Computed values

| compound | space group | functional | remark | result | expt. |
|---|---|---|---|---|---|
| monoclinic BaAs2P | C2, no. 5 | r²SCAN+rVV10 | - | bulk modulus B0 43 GPa | - |
| Li2CaI4 | P4122 | hybrid DFT (HSE06) | - | computed direct band gap 5.09 eV; computed Eg^SOC 4.73 eV | - |
| cubic WAl6Ge | Pm-3, no. 200 | DFT (r2SCAN) | - | density 5.57 g/cm^3; signed distance to the hull of all other phases (positive above) 50 meV/atom; crystal binding energy relative to isolated atoms 4.26 eV per atom; N(EF) 0.31 per eV per atom | - |
| K2V3O8 fresnoite | - | r²SCAN+U | the magnetic order is undecided | magnetic moment per atom 0.08 μB/atom | - |
| hexagonal Sc2Al (11-20) | P63/mmc, no. 194 | DFT (r2SCAN) | - | work function Φ 3.72 eV | - |
| elpasolite Cs2KScCl6 | Fm-3m, no. 225 | DFT (r2SCAN) | - | cell volume per atom 32.5 Å^3/atom | - |
| monoclinic InSbS4 | P2/m, no. 10 | DFT (r2SCAN) | - | magnetic moment per atom 0.00 μB/atom | - |
| monoclinic Sr2ZnTeO6 | C2/m, no. 12 | hybrid DFT (HSE06) | - | computed direct band gap 3.46 eV | band gap = 4.14 eV (powder, 298 K, diffuse reflectance) |